DFT results

ScInN2 (P4/mmm)
functional: DFT-PBEsol
calculated direct gap Eg,dir: 0.615 eV

monoclinic ordered SnS1.25Se0.75 (Cm, no. 8)
functional: DFT-PBEsol
calculated direct gap Eg,dir: 0.560 eV
experiment: SnS1.25Se0.75 (alloy, P-3m1): optical gap = 1.71 eV (300 K, piezoreflectance)

beta-Si3N4, pressurized to 3 GPa
functional: HSE06@PBE
calculated direct gap Eg,dir: 6.077 eV
experiment: Si3N4 (c (cubic), Fd-3m) at ambient pressure: band gap = 4.8 eV

3R-GaSe, -3% isotropic strain within the (0001) plane
functional: HSE06@PBE
calculated direct gap Eg,dir: 2.288 eV
experiment: unstrained GaSe (R3m): band gap = 2.0 eV

trigonal YGe2SbTe5 (P3m1, no. 156)
functional: rev-vdW-DF2
calculated direct gap Eg,dir: 0.550 eV

tetragonal Li4CaSe2I2 (P4/mmm, no. 123)
functional: PBE+D3
calculated direct gap Eg,dir: 2.472 eV

monoclinic PbCdS2 (Cm, no. 8), pressurized to 0.5 GPa
functional: B3PW91
calculated direct gap Eg,dir: 2.274 eV

hexagonal WSSe (P-6m2, no. 187), pressurized to 4.5 GPa
functional: optB88-vdW
calculated direct gap Eg,dir: 1.501 eV
experiment: WSSe (alloy, P63/mmc): optical gap = 1.77 eV (1 layer, micro-photoluminescence peak)

Li2TaNbO6 (R-3), +4.5% biaxial strain in the (0001) plane, other dimensions held
functional: PBE0@PBE
calculated direct gap Eg,dir: 5.313 eV

tetragonal ordered CdSe0.25Te0.75 (I-42m, no. 121)
functional: DFT-PBEsol
calculated direct gap Eg,dir: 0.576 eV

monoclinic Mg4Zn3O7 (C2/m, no. 12), 43% unlike-species pairs, C2/m ordering
functional: PBE+D3
calculated direct gap Eg,dir: 2.975 eV

SnSe2 (I-42d), on the lattice of GeSe2
functional: GLLB-SC
calculated direct gap Eg,dir: 2.160 eV
experiment: unstrained SnSe2 (CdI2 type, P-3m1): smallest direct gap = 1.97 eV (single crystal, 77 K, allowed direct transitions, optical absorption edge)